| Crystal | Space group | Case | Method | Result | measured |
|---|---|---|---|---|---|
| HfZr3S6 | C2/m | - | r2SCAN+rVV10 | compression modulus 90 GPa | - |
| Mg2O(OH)2 | P-3m1 | - | r2SCAN+rVV10 | mass per unit volume 2.79 g/cm3; ΔE vs. competing phases 24 meV atom⁻¹; cohesive energy of the solid 4.61 eV per atom | - |
| SrCa7Zr12O32 | Cm | - | HSE | calculated E_gap with SO coupling 5.41 eV | - |
| Tl2TiO3 | Pnma | (101) surface | r²SCAN | surface formation energy 0.2 J m-2 | - |
| tellurite (TeO2) | - | - | HSE06+D3 | ΔEf -1.0 eV per atom | formation enthalpy -323 kJ/mol (orthorhombic) |
| LaAlH6 | R-3m | - | HSE | mean atomic volume 10 Å³/atom | - |
| Cs2S2 | Immm | - | HSE | calculated minimum vertical gap between the valence and conduction bands 2.95 eV; calculated E_gap with SO coupling 2.70 eV | - |
| Cs3SnTe3 | C2/c | - | r2SCAN+rVV10 | mean atomic volume 46 Å³/atom | volume 45.48 Å³/atom (223 K, diffraction) |
| ScWN3 | R3c | (10-14) surface plane | r²SCAN | surface formation energy 1.5 J m-2 | - |
| Cu2Ga2Te3Se | C2 | (11-1) surface plane | r2SCAN+rVV10 | surface formation energy 0.5 J m-2 | - |
| Ba8V7O22 | R-3m | - | r²SCAN | mean atomic volume 15 Å³/atom | volume 14.90 Å³/atom (diffraction) |
| catamarcaite Cu6GeWS8 | - | (11-20) surface plane | r²SCAN | χ (semilocal DFT) 3.94 eV; semilocal ionization energy 5.12 eV | - |
| Ag2MgMnO4 | P2/m | - | r2SCAN+U | shear modulus 48 GPa; Young's modulus E 129 GPa | - |
| TiPt5Sb | P4/mmm | - | r²SCAN | mass per unit volume 16.00 g/cm3; ΔE vs. competing phases 13 meV atom⁻¹; cohesive energy of the solid 5.75 eV per atom; Fermi-level density of states 0.73 per eV per atom | - |
| Ba5V3O12F apatite | - | - | r2SCAN+rVV10 | magnetic moment per atom 0.0 Bohr magnetons per atom | - |
| Ba2CaWO6 | Fm-3m | NSP calculation | r²SCAN | calculated band gap Eg 3.3 eV | Ba2CaWO6 (I4/m): band gap 3.6 eV (powder, diffuse reflectance) |